GaAl3B2N6 in P3m1, at 10 GPa / GLLB-SC / reciprocal of the direction-averaged inverse hole effective mass: 0.783 m_0
Ti2Mo8AlNi in P-1, at 6 GPa / HSE / average volume per atom: 15 Å³/atom
CoNi4Ag3 in P4mm, no. 99 / MACE-MPA-0 (machine-learned potential) / average volume per atom: 14 Å³/atom
Zr4LiC2Bi in P-6m2, no. 187 / MACE-MPA-0 (machine-learned potential) / bulk elastic modulus: 67 GPa
MnFe14Al in Cmmm, no. 65, +1.5% uniaxial deformation along [001] / MACE-MPA-0 (machine-learned potential) / strain energy: 1.893 meV/atom / σ (uniaxial, tension positive): 3.463 GPa
tetragonal CHN in I4mm, at 4 GPa / r2SCAN+D3(BJ) (remark: doubtful) / reciprocal of the direction-averaged inverse hole effective mass: 1.927 m_0
MnPd in P4/mmm, no. 123, at 6 gigapascals / WC (remark: not the ground state) / magnetic moment: 2.2 μ_B/atom
Ca3SiO in Imma, no. 74, +1% uniaxial deformation along [100] / GW (G0W0 from r2SCAN) / calculated Eg^dir: 0.926 eV [experiment: unstrained Ca3SiO (Imma): band gap = 0.87 eV (powder, diffuse reflectance)]
CS14 in R-3m / HSE06+D3 / average volume per atom: 28 Å³/atom [experiment: volume = 25.30 Å³/atom (diffraction)]
LaPdIn4Ga2 in P4/mmm / SevenNet-0 (machine-learned potential) / elastic stiffness coefficient c44: 9.38 GPa / Poisson's ratio (Hill): 0.421 / longitudinal acoustic velocity (polycrystalline average): 3.184 km/s / polycrystalline transverse sound velocity: 1.178 km/s / Debye temperature (elastic): 138.8 K
Y6PdIn2 in P-62m, no. 189 / r²SCAN / average volume per atom: 28 Å³/atom
AuAsSe in P21/m, no. 11, at 1.5 gigapascals / r²SCAN (remark: doubtful) / density of electronic states g(E) within roughly 0.2 eV on either side of the Fermi level: 0.408 states/eV per atom
AgCdPS4 in I-4 / HSE / average electron effective mass: 0.28 m_0
Zr6AuBi2 in P-62m / GGA-PBEsol / average volume per atom: 22 Å³/atom
ordered Mg0.5Cd0.5SnO3 in R3, no. 146 / DD-RSH-CAM / calculated Eg^dir: 4.786 eV
YAuPd4 in F-43m, no. 216 / GGA-PBEsol / Voigt–Reuss–Hill shear modulus: 64.60 GPa / VRH-averaged elastic modulus E: 170.7 GPa / elastic stiffness coefficient c11: 231.1 GPa / elastic stiffness coefficient c12: 123.3 GPa / elastic stiffness coefficient c44: 72.90 GPa / Poisson's ratio (Hill): 0.321
Zr2CrMnFe2 in Cmcm, no. 63 / r²SCAN (remark: doubtful) / longitudinal acoustic velocity (polycrystalline average): 5.203 km/s / polycrystalline transverse sound velocity: 3.102 km/s / Debye temperature (elastic): 410.2 K
Al6TeO12 in R-3 / MACE-MPA-0 (machine-learned potential) / Voigt–Reuss–Hill shear modulus: 108.3 GPa / VRH-averaged elastic modulus E: 279.4 GPa / elastic stiffness coefficient c11: 369.4 GPa / elastic stiffness coefficient c12: 137.4 GPa / elastic stiffness coefficient c13: 163.9 GPa / elastic stiffness coefficient c33: 320.9 GPa
Ag4CuIn3 in P3m1, no. 156, under biaxial strain of -0.8% in the (11-20) plane / optB88-vdW / density of electronic states g(E) within roughly 0.2 eV on either side of the Fermi level: 0.283 states/eV per atom
Ni in Fm-3m, +1.5% uniaxial strain along [111] / TPSS / average volume per atom: 11 Å³/atom [experiment: unstrained Ni (Fm-3m): volume = 10.94 Å³/atom (diffraction)]
SrMg2Zn2 in I4/mmm / GGA-PBEsol / average volume per atom: 23 Å³/atom
Tl2Ni3Se4 in Fmmm, no. 69, under +1.2% shear between [010] and [100] / r²SCAN / calculated band gap Eg: 0.3 eV
Hf2Rh2Zn in Immm, on the lattice of Hf2Co2Zn / LAK / density of electronic states g(E) within roughly 0.2 eV on either side of the Fermi level: 0.680 states/eV per atom
TiSHCl in R3m, no. 160 / RPA@r2SCAN / formation enthalpy: -1.2 eV/atom